Calculated properties

Formula, Space group, Functional, Calculated VBM–CBM gap [eV], lab value
NiO, Fm-3m, DFT (r2SCAN), 2.37, band gap 4.3 eV (rocksalt (cubic))
Cu2MgSnS4, Pmn21, DD-r²SCANH with spin-orbit coupling, 1.57, Cu2MgSnS4 (I-42m): band gap 1.6 eV
Ca3LaPd4, Amm2, DFT (r2SCAN), 0.00, -
Ru2TiGe, Fm-3m, DFT (r2SCAN), 0.07, -
RuSi4P4, P1, hybrid DFT (HSE06), 2.23, "band gap 1.9 eV (powder, diffuse reflectance)"
LaSnTe, P4/nmm, DFT (r2SCAN), 0.00, -
In3SbS2, Pmn21, hybrid DFT (HSE06), 0.00, -
NbVO5, P4/nmm, DD-RSH-CAM with spin-orbit coupling, 4.22, -